Within PBEsol, Ti2Nb3Cu5 (space group P4/mmm) is found to have a volume of 14.2 Å³ per atom.

Within HSE06, IrBiSe (space group P213) (-0.8% uniaxial strain along [111]) is found to have a volume of 20.8 Å³ per atom.

Within CHGNet 0.3.0 (machine-learned potential), Ni3Ag2In (space group C2) (at a pressure of 20 GPa) is found to have a volume of 13.2 Å³ per atom.

Within LDA, Sr2CoNbO6 (space group Fm-3m) is found to have a volume of 11.2 Å³ per atom.

Within PET-OMat-S (machine-learned potential), LuAuPd4 (space group F-43m) is found to have a volume of 17.4 Å³ per atom.

LuCu2O4 (space group I41/a) was studied in r2SCAN, where its volume equals 10.6 Å³ per atom.

Within HSE12s, Fe6GaMg (space group P4/mmm) (remark: doubtful: it relaxed to a cell whose proportions differ from the given one's by over 8%) is found to have a volume of 14.1 Å³ per atom.

Within MACE-MPA-0 (machine-learned potential), Ca4Au2O (space group P21/m) is found to have a volume of 26.7 Å³ per atom.

LiAgPbSe2 (space group P2/c) was studied in r2SCAN, where its volume equals 24.8 Å³ per atom.

Within PET-OMat-S (machine-learned potential), Sr2Ag4Si3 (space group I-4m2) is found to have a volume of 22.6 Å³ per atom.

Within PET-OMat-S+D3(BJ) (machine-learned potential), CaMgTi4O10 (space group Amm2) (+0.5% uniaxial strain along [001]) is found to have a volume of 14.0 Å³ per atom.

Within PBEsol, CaO2 (calcium peroxide) (space group Pa-3) is found to have a volume of 13.1 Å³ per atom.

Pd5Ag2Se (space group I4mm) was studied in r2SCAN, where its volume equals 16.2 Å³ per atom.

Within PBEsol, L12 Pd3Sn ((111) biaxial strain, ε = -1.5%) is found to have a volume of 15.4 Å³ per atom. As measured, unstrained Pd3Sn (Pm-3m) has a volume of 15.61 Å³/atom (diffraction).

TiTa2S2Se4 (space group P3m1) was studied in vdW-DF3-opt1, where its volume equals 21.3 Å³ per atom.

Sc3In3WO12 (space group R3) was studied in HSE06, where its volume equals 11.9 Å³ per atom.

Within r2SCAN, Ba4Ge2N4Br2ICl (space group P1) is found to have a volume of 29.1 Å³ per atom.

Within MACE-MPA-0 (machine-learned potential), MnSnNi6 (space group P4/mmm) is found to have a volume of 12.1 Å³ per atom.

ZrRu5Si4 (space group P4/mmm) was studied in r2SCAN, where its volume equals 13.3 Å³ per atom.

AuSnSb (space group P3m1) was studied in PBEsol, where its volume equals 24.3 Å³ per atom.

Within HSE06, As4GeS8 (space group F-43m) (at a pressure of 3 GPa) is found to have a volume of 21.2 Å³ per atom.

Within r2SCAN+D4, C10H6Cl2N4 (space group P-1) is found to have a volume of 11.6 Å³ per atom.

CuGaSTe (space group R3m) was studied in rev-vdW-DF2, where its volume equals 21.7 Å³ per atom.

Ti3PtS6Se2 (space group P3m1) was studied in r2SCAN+D3(BJ), where its volume equals 20.2 Å³ per atom.

Within HSE06+D3(BJ), C22H12N2O2S (space group P-1) (at a pressure of 4 GPa) is found to have a volume of 8.3 Å³ per atom. Experiment gives C22H12N2O2S (P-1) at ambient pressure a volume of 10.21 Å³/atom (173 K, diffraction).

Within PET-OMAD-S (machine-learned potential), Ga2Mg5Bi (space group I4/mmm) ((001) biaxial strain, ε = +1.6%) is found to have a volume of 21.8 Å³ per atom.

CdPo (cadmium polonide) (space group F-43m) was studied in PBEsol+SOC, where its volume equals 38.0 Å³ per atom. Measurements on it find a volume of 37.01 Å³/atom (diffraction).

Within spline MEAM (force field), silicon-III (-3% uniaxial deformation along [110]) is found to have a volume of 17.0 Å³ per atom. As measured, unstrained Si (Ia-3) has a volume of 18.26 Å³/atom (diffraction).

Within r2SCAN, Mo2As2P (space group Imm2) (Imm2 order with 10% unlike pairs) is found to have a volume of 17.1 Å³ per atom.

Within r2SCAN, BaPt3Cu2 (space group P6/mmm) (-2.4% uniaxial deformation along [0001]) is found to have a volume of 17.9 Å³ per atom.

CsHAs2MoO9 (space group P21/c) was studied in r2SCAN, where its volume equals 16.5 Å³ per atom.

PuSi (plutonium monosilicide) (space group Fm-3m) was studied in HSE06 (remark: not the ground state), where its volume equals 25.4 Å³ per atom. In the lab, PuSi (Pnma) shows a volume of 21.85 Å³/atom (diffraction).